Calculated properties

r2SCAN gives ZrGe3 [Cmcm, no. 63] an atomic volume of 18.4 Å³/atom.
r2SCAN gives Ti3PtAu2 [P4/mmm] an atomic volume of 16.8 Å³/atom.
r2SCAN predicts that Cu7Cd [Fm-3m, no. 225] (under uniaxial strain of +0.75% in the [001] direction) has an atomic volume of 12.6 Å³/atom.
HSE06+D3 gives carbon diselenide [P42/mnm, no. 136] (remark: doubtful: it relaxed to a cell whose proportions differ from the given one's by over 8%) an atomic volume of 35.6 Å³/atom.
SCAN+rVV10 gives CsRbMgH4 [Cmcm, no. 63] an atomic volume of 18.1 Å³/atom.
vdW-DF-C09 gives HfPd4Zn [F-43m, no. 216] an atomic volume of 16.0 Å³/atom.
r2SCAN gives SrCd2YTe4 [P2/m, no. 10] an atomic volume of 32.2 Å³/atom.
PBEsol gives diiron silicide [P-62m, no. 189] an atomic volume of 11.2 Å³/atom.
r2SCAN predicts that MgMoF6 [P-31c, no. 163] (biaxial ε∥ = -1.6%, (0001) plane) has an atomic volume of 12.4 Å³/atom.
Experimentally, HfO2 (P21/c) has a volume of 11.53 Å³/atom (diffraction). PET-OMAD-S (machine-learned potential) predicts that hafnia [Pa-3, no. 205] has an atomic volume of 11.2 Å³/atom.
As measured, unstrained CrSi2 (P6422) has a volume of 12.02 Å³/atom (diffraction). HSE06 predicts that hexagonal chromium disilicide (under uniaxial strain of -1% in the [11-20] direction) has an atomic volume of 11.3 Å³/atom.
PBEsol gives MgZn2Te3 [I-4m2] an atomic volume of 29.7 Å³/atom.
HSE06 gives Li2SnF6 [P321] an atomic volume of 11.7 Å³/atom.
In experiments on LuPd3 (Pm-3m), the volume is 16.35 Å³/atom (diffraction). PBEsol gives AuCu3-type LuPd3 an atomic volume of 16.2 Å³/atom.
MACE-MPA-0 (machine-learned potential) predicts that PdNi2InSb [P3m1, no. 156] (biaxial ε∥ = +1%, (0001) plane) has an atomic volume of 17.1 Å³/atom.
r²SCAN+rVV10 predicts that FeSi5 [I4/mcm, no. 140] has an atomic volume of 12.9 Å³/atom.
SevenNet-l3i5 (machine-learned potential) predicts that FeRuPd2 [P3m1, no. 156] has an atomic volume of 14.8 Å³/atom.
HSE06 gives NbNiNO [P4/nmm, no. 129] an atomic volume of 9.2 Å³/atom.
BEEF-vdW gives VMo8 [I4/mmm, no. 139] (biaxial ε∥ = +1.6%, (001) plane) an atomic volume of 16.0 Å³/atom.
rev-vdW-DF2 predicts that HfTiSn2S8 [P3m1, no. 156] has an atomic volume of 21.8 Å³/atom.
PBEsol predicts that AgCuIn4 [C2/m, no. 12] (remark: doubtful: it relaxed to a cell whose proportions differ from the given one's by over 8%) has an atomic volume of 20.8 Å³/atom.
PET-OMat-S (machine-learned potential) gives K2ScTlCl6 [R3, no. 146] (ordered, space group R3, 80% unlike pairs) an atomic volume of 32.6 Å³/atom.
r2SCAN gives GeSi4C4Sn [I-4] an atomic volume of 13.1 Å³/atom.
PBEsol predicts that In3Ga3PAs5 [R3, no. 146] (under uniaxial strain of +0.5% in the [0001] direction) has an atomic volume of 25.0 Å³/atom.
SOGGA gives TiCr6Ge6 [P6/mmm, no. 191] an atomic volume of 13.2 Å³/atom.
PBEsol gives Nb8Cu [I4/mmm, no. 139] an atomic volume of 16.9 Å³/atom.
r2SCAN predicts that HfTi2Mo2N5 [R-3m, no. 166] has an atomic volume of 10.2 Å³/atom.
PBEsol gives SnAg2SbBi2 [Cm, no. 8] an atomic volume of 26.8 Å³/atom.
EAM (force field) gives Fe2Ni3Cu [P4/mmm, no. 123] an atomic volume of 11.4 Å³/atom.
PBEsol predicts that Mg2AgGaTe3Se [P1, no. 1] has an atomic volume of 29.9 Å³/atom.
r2SCAN predicts that Mg8Si3GeO16 [Pm] has an atomic volume of 10.4 Å³/atom.
r²SCAN+rVV10 predicts that Ge2Si3C7 [Amm2, no. 38] (at 1 GPa) has an atomic volume of 13.2 Å³/atom.